DFT results

r²SCAN predicts that LaBiWO6 in Pc, #7 has an atomic volume of 14.0 Å3/atom.

r2SCAN+rVV10 predicts that PrPdIn5 in P4/mmm, #123 has an atomic volume of 23.9 Å3/atom.

HSE predicts that CsTl2BiF6 in Pmmm, #47 has an atomic volume of 20.7 Å3/atom.

r²SCAN predicts that K3VO4 in P2_13, #198 has an atomic volume of 17.6 Å3/atom. Experimentally, K3VO4 (I-42m) has a volume of 17.82 Å³/atom (diffraction).

r2SCAN+rVV10 gives NaI·2H2O in P-1, #2 an atomic volume of 14.8 Å3/atom. In the lab, it shows a volume of 15.19 Å³/atom (100 K, diffraction).

LDA gives Y8C3I9 in C2/m an atomic volume of 26.7 Å3/atom.

r2SCAN+D4 predicts that BiThO3(IO3) in Pca21 has an atomic volume of 14.7 Å3/atom.

r2SCAN+rVV10 predicts that CaSiF6 in R-3, #148 has an atomic volume of 12.5 Å3/atom.

r²SCAN gives NiAs-type BaO in P63/mmc an atomic volume of 20.5 Å3/atom.

r²SCAN gives Tl2SeS2 in Imm2, #44 an atomic volume of 28.0 Å3/atom.

r2SCAN+rVV10 predicts that Lu3Ir3H in Pmmm, #47 has an atomic volume of 16.2 Å3/atom.

r²SCAN predicts that V2Fe4H in P4/mmm, #123 has an atomic volume of 10.8 Å3/atom.

r²SCAN predicts that SrPdN in P63/mmc has an atomic volume of 16.9 Å3/atom.

HSE gives Li2BaGeO4 in I-42m an atomic volume of 13.0 Å3/atom.

GGA-PBEsol predicts that SrPd2H3 in I4/mmm, #139 has an atomic volume of 11.6 Å3/atom.

r²SCAN gives FeO2 in Ima2, #46 an atomic volume of 18.8 Å3/atom. Measurements on FeO2 (P1) find a volume of 14.21 Å³/atom (diffraction).

r²SCAN gives Pr4Sc5Rh7O24 in P21 an atomic volume of 11.4 Å3/atom.

r²SCAN gives MgPdSn in Pnma, #62 an atomic volume of 21.0 Å3/atom.

HSE gives CuAsTe2 in Cm an atomic volume of 27.4 Å3/atom.

r2SCAN+D4 gives demicheleite-(I) (BiSI) in Pnma, #62 an atomic volume of 31.4 Å3/atom. Experiment gives it a volume of 29.62 Å³/atom (diffraction).

HSE predicts that Ba(SCN)Cl in P21/m has an atomic volume of 23.9 Å3/atom. Experimentally, Ba(SCN)Cl (P21/m) has a volume of 23.32 Å³/atom (diffraction).

r²SCAN predicts that LiMg2Si in F-43m, #216 has an atomic volume of 17.9 Å3/atom.

r²SCAN gives La8Pt3Au3 in R32, #155 an atomic volume of 29.1 Å3/atom.

r²SCAN predicts that Tc3Al in P6_3/mmc, #194 has an atomic volume of 14.3 Å3/atom.